Computed values

| Formula | Space group | Case | Functional | Remark | V/N [A^3/atom] | experimental value |
|---|---|---|---|---|---|---|
| Au6InSb | I4/mmm | - | DFT-LDA | - | 18.3 | - |
| Ca₂MgCu₄Ga₃ | P4̄m2 | - | GGA-PBEsol | - | 17.8 | - |
| TlVF₈ | Amm2 | - | PET-MAD-S 1.6 (machine-learned potential) | - | 13.3 | - |
| AlB₂ | P6/mmm | - | MACE-MPA-0 (machine-learned potential) | - | 8.4 | - |
| Pd₈TeSe | C2 | -1% biaxial strain in the (001) plane | GGA-PBEsol | - | 15.5 | - |
| Hf₂CAs | P6₃/mmc | -1% biaxial strain in the (0001) plane | PET-MAD-S 1.6 (machine-learned potential) | - | 15.5 | - |
| La₂CoAg | P2₁/m | - | GGA-PBEsol | - | 24.1 | - |
| CdSnCl6 | R-3 | - | optB88-vdW | - | 25.0 | - |
| γ-Li₃PO₄ | - | - | r²SCAN | - | 9.8 | volume 9.89 Å³/atom (diffraction) |
| Ti₃TaCo₄Al₄ | Pmm2 | +1% biaxial strain in the (001) plane | EAM (force field) | doubtful: it relaxed to a cell whose proportions differ from the given one's by over 8% | 15.0 | - |
| C₂₆H₈F₄N₄S₂ | P2₁/c | at 1 GPa | rVV10 | doubtful: the cell isn't fully relaxed | 10.8 | C26H8F4N4S2 (P21/c) at ambient pressure: volume 12.05 Å³/atom (298 K, diffraction) |
| Ba₆NiAu | P3̄1c | - | PET-OMAD-S (machine-learned potential) | - | 46.8 | - |
| YSc₃AlN₅ | Imm2 | - | r²SCAN | - | 11.6 | - |
| Fe4IrNiSi2 | P-4m2 | - | PET-OMat-S (machine-learned potential) | - | 11.8 | - |
| MnS₆F₂ | C2/m | spins ferromagnetic | rev-vdW-DF2 | - | 18.5 | - |
| CdZn₄Se₄Te | R3m | -1% biaxial strain in the (0001) plane | BEEF-vdW | - | 26.1 | - |
| CoNi₅O₈ | F4̄3m | -1% biaxial strain in the (111) plane | CHGNet 0.3.0 (machine-learned potential) | - | 10.1 | - |
| InAlSe₂ | I4̄2d | at 2 GPa | GGA-PBEsol | - | 24.6 | - |
| HgAsP | P3m1 | - | GGA-PBEsol | - | 23.1 | - |
| Mn7Ga2O6 | C2/m | - | GGA-PBEsol | - | 10.9 | - |
| Mg₂Ni₃As | R3̄m | - | vdW-DF2 | - | 14.9 | - |
| BaIrCu2 | R-3m | - | PET-OMat-S (machine-learned potential) | - | 22.0 | - |
| Sn5Ge10Pb | P3m1 | - | SG4 | - | 27.3 | - |
| Hf7W6O30 | P3 | - | vdW-DF3-opt1 | - | 13.6 | - |
| YNb₂Al₄ | I4/mmm | - | HSEsol | - | 18.1 | - |
| Nb₂W₂CN₂ | C2 | C2 order | r²SCAN | - | 11.6 | - |
| BeCuSn2As4 | I-4 | - | r²SCAN | - | 23.0 | - |
| Mn₃FePd₂ | P4/mmm | - | GGA-PBEsol | - | 13.0 | - |
| InB3NP3 | Pm | at 3 GPa | SOGGA | - | 12.5 | - |
| In₂SnSe | Pmn2₁ | - | GGA-PBEsol | - | 32.2 | - |
| C₂H₈FN₄O₄P | Cc | - | r²SCAN+D3(BJ) | - | 9.1 | volume 9.40 Å³/atom (120 K, diffraction) |
| RhSn₂ | Cmce | +2% uniaxial strain along [100] | HSE | - | 20.5 | unstrained RhSn2 (I4/mcm): volume 19.37 Å³/atom (diffraction) |